B1 lithium bromide was studied in the RPA on formation and cohesion (on r2SCAN's orbitals), where its cohesive energy in the random-phase approximation equals 3.08 eV atom⁻¹ and its ACFDT-RPA formation energy equals -1.784 eV atom⁻¹. Measurements on it find a cohesive energy of 622.48 kJ/mol (298.15 K, atomisation enthalpy at 298 K) and a formation enthalpy of -83.9 kcal/mol (NaCl type, 298 K).

The (11-20) surface of Ag6MnF12 in R-3 was studied in r2SCAN meta-GGA, where its E_vac − EF equals 6.34 eV.

Within r2SCAN meta-GGA, orthorhombic FeCo₁₀B₃ in Cmc2₁ is found to have a mean atomic volume of 9.6 Å^3/atom.

TiGeO3 in R-3 was studied in HSE06+D3, where its computed E_gap equals 1.93 eV.

Within r2SCAN meta-GGA, the (001) surface of Cs2RuO4 in Pnma is found to have a surface energy σ of 0.20 J m⁻².

The (02-21) surface of Fe3Sn2 in R-3m was studied in DFT (PBEsol), where its E_vac − EF equals 4.54 eV.

Within r2SCAN meta-GGA, rhombohedral La₄Pd₃Pb₄ in R3 is found to have a ΔEf of -0.64 eV atom⁻¹.

tetragonal ordered Mg₀.₅Hg₀.₅Se in I4̄2d was studied in r2SCAN+rVV10, where its magnetic moment per atom equals 0.00 μB/atom.

Within r2SCAN+rVV10, BaSn3S4 in Pm is found to have a ΔEf of -1.00 eV atom⁻¹.

orthorhombic CsAg₂Cl₃ in Immm was studied in AFQMC on cohesion (with the RPA's size correction), where its AFQMC cohesive energy equals 2.98 eV atom⁻¹ and its proportion of the cohesion energy arising from correlation effects equals 34 %.

chalcopyrite CuAlSe2 in I-42d was studied in r2SCAN+rVV10, where its mean atomic volume equals 21.4 Å^3/atom. As measured, CuAlSe2 (I-42d) has a volume of 21.54 Å³/atom (diffraction).

Within HSE06 hybrid DFT, Cs4Pd(PO4)2 in P-1 is found to have a computed E_gap of 4.08 eV.

Within r2SCAN meta-GGA, monoclinic Co₈Pt₃ in C2/m is found to have a ΔEf of -0.07 eV atom⁻¹.

Within r2SCAN+rVV10, anti-Ruddlesden–Popper Ca₄As₂O in I4/mmm is found to have a bulk elastic modulus of 64 GPa.

the monoclinic NiGeO₂ (100) surface in P2₁ was studied in r2SCAN+U, where its surface energy σ equals 0.78 J m⁻².

Within r2SCAN+U, cobalt blue (CoAl₂O₄) is found to have a modulus of rigidity (G) of 100 GPa and a Young's modulus of 260 GPa. Measurements on it find a Young's modulus of 285 GPa (ceramic, 298 K, extrapolated to zero porosity).

Within diffusion Monte Carlo on cohesion (with LDA's fixed nodes, against r2SCAN), periclase (magnesium oxide) is found to have a diffusion Monte Carlo correction to the cohesive energy of -0.11 eV atom⁻¹.

triclinic Pd₂Ag₅Au₂ in P1̄ was studied in r2SCAN meta-GGA, where its mean atomic volume equals 16.7 Å^3/atom.

Within r2SCAN+rVV10, tetragonal AgCu₂SbTe₄ in I4̄ is found to have a magnetic moment per atom of 0.00 μB/atom.

Within diffusion Monte Carlo on cohesion (with LDA's fixed nodes), hexagonal potassium antimonide is found to have a DMC cohesive energy of 1.84 eV atom⁻¹.

Within r2SCAN meta-GGA, orthorhombic Ti₃Sn₇O₂₀ in Cmmm is found to have a ΔEf of -2.28 eV atom⁻¹.

Within the RPA on the volume (on r2SCAN's orbitals), rhombohedral ScInO₃ in R3̄ is found to have an equilibrium volume V0 within the random phase approximation (RPA) of 12.20 Å^3/atom.

Within HSE06 hybrid DFT, trigonal Mg₃Nb₆O₁₁ in P3̄m1 is found to have a computed smallest direct gap of 1.71 eV, a mass per unit volume of 5.72 g/cm^3 and a formation energy with respect to competing phases of -24 meV/atom.

orthorhombic Th₃Mg₂Zn₉ in Immm was studied in HSE06 hybrid DFT, where its computed E_gap equals 0.00 eV.

Within HSE06 hybrid DFT, barite-type potassium perchlorate is found to have a computed smallest direct gap of 8.04 eV. Experiment gives it a band gap of 6.0 eV (approximate value).

Within r2SCAN meta-GGA, orthorhombic Sr₂Mn₂O₅ in Pbam is found to have a modulus of rigidity (G) of 84 GPa and a Young's modulus of 206 GPa.

tetragonal Mn₅B₃ in I4/mcm was studied in r2SCAN+DMFT at 600 K with a fixed double counting, where its spectral weight on magnetic ions normalised to the total at the poorer edge of the DMFT energy gap, assigned 0 if there is no gap or a broad band sets it equals 0.00 %.

orthorhombic Re₂Ir₃Al in Cmmm was studied in r2SCAN meta-GGA, where its mean atomic volume equals 14.4 Å^3/atom.

monoclinic SrCaYRuO₆ in Pc was studied in HSE06 hybrid DFT, where its computed smallest direct gap equals 2.83 eV.

tetragonal Rb₂KZn₂F₇ in I4/mmm was studied in r2SCAN meta-GGA, where its mass per unit volume equals 4.32 g/cm^3, its formation energy with respect to competing phases equals 0 meV/atom and its E_coh per atom equals 3.80 eV atom⁻¹.

tetragonal ZrVSi in P4/nmm was studied in r2SCAN meta-GGA, where its energy difference (half-Heusler minus reference structure) equals 612 meV/atom.

Within r2SCAN+rVV10, tetragonal CuHgTe₂ in I4̄2d is found to have a computed E_gap of 0.00 eV.